DFT results

Within PBEsol0, ordered MgSiP<sub>1.5</sub>As<sub>0.5</sub> [C2] is found to have a computed direct band gap of 2.498 eV.
Within DFT-HSE06, As<sub>2</sub>PdTi<sub>6</sub> [P-62m] is found to have a computed E<sub>gap</sub> of 0.00 eV.
Cu<sub>2</sub>O<sub>2</sub>ScTe<sub>2</sub>Y [P4mm] was studied in DFT-HSE06, where its computed direct band gap equals 1.971 eV.
ordered CuBS<sub>0.5</sub>TeSe<sub>0.5</sub> [C2] was studied in PET-MAD-S 1.6 (machine-learned potential), where its formation enthalpy equals -0.08 eV atom⁻¹.
Cu<sub>3</sub>PS<sub>4</sub> [Pmn2<sub>1</sub>] (+0.8% biaxial strain parallel to (001)) was studied in DFT-PBEsol (remark: doubtful), where its static dielectric constant equals 11.5.
Within r²SCAN-L, ordered Si<sub>0.5</sub>Ge<sub>0.1</sub>Sn<sub>0.4</sub> [R3m] (2 GPa) is found to have a D(E) averaged from about 0.2 eV below to about 0.2 eV above E<sub>F</sub> of 0.023 states/eV per atom.
Within DFT-r2SCAN, wolframite-type MgMoO4 [P2/c] (-3.6% biaxial strain in the (001) plane) is found to have a minimum optical phonon frequency ω<sub>min</sub> at the Γ point (imaginary modes negative) of 110.5 1/cm, a direction-averaged optical dielectric constant of 4.674 and a static refractive index n(0) averaged over directions of 2.162. In the lab, unstrained MgMoO4 (C2/m) shows a refractive index of 1.84 (powder, at 589 nm, greatest principal value, grain immersion in white light).
MgTi [P-6m2] was studied in DFT-HSE06 (remark: doubtful: it includes the strain energy of another functional's geometry), where its formation enthalpy equals 0.07 eV atom⁻¹.
YNbO4 [Cmmm] was studied in DFT-r2SCAN, where its computed direct band gap equals 2.882 eV. In the lab, YNbO4 (C2/c) shows a band gap of 4.1 eV (powder, absorption edge and luminescence excitation).
ordered ZnS<sub>0.6</sub>Te<sub>0.4</sub> [C2] was studied in DFT-r2SCAN, where its average distance from Zn to its 4 nearest neighbors equals 2.464 angstrom.
Within PET-OMat-S (machine-learned potential), LaIrSi [P4/nmm] is found to have a volume per atom of 21.7 Å3/atom. Experimentally, LaIrSi (P213) has a volume of 21.47 Å³/atom (diffraction).
PtRh<sub>3</sub> [Pmm2] (cell parameters taken from PtAu<sub>3</sub>) was studied in DFT-HSE06, where its D(E) averaged from about 0.2 eV below to about 0.2 eV above E<sub>F</sub> equals 1.040 states/eV per atom and its avg. Fermi velocity v<sub>F</sub> equals 5.728 10⁵ m/s.